Simulation summary

Formula; Space group; Functional; V/N [Å³/atom]; measured
Sr2FeO4; P21/c; r2SCAN+U; 14.9; -
Li6TlIrO6; R-3m, No. 166; r2SCAN; 10.0; -
CsRbCl2F2; I4mm; r2SCAN; 26.9; -
LaSbAs2; Cm, No. 8; r2SCAN+rVV10; 26.3; -
Na2Tb2ZrSe6; C2/m, No. 12; r2SCAN+rVV10; 26.3; -
TiTa2Si2; P4/mbm, No. 127; r2SCAN; 15.3; -
RhHf3S6; R-3, No. 148; r2SCAN; 19.6; -
Ba3Fe2PdO9; P-3m1, No. 164; r2SCAN+U; 12.7; -
Ag6AmF12; P-1, No. 2; r2SCAN; 15.8; -
Zr10BSb6; P-31m; r2SCAN; 21.2; -
RbKAs2S4; C2, No. 5; r2SCAN+rVV10; 29.1; -
BaMnFeF7; Cc, No. 9; r2SCAN+U; 13.5; BaMnFeF7 (P21/c): volume 13.90 Å³/atom (diffraction)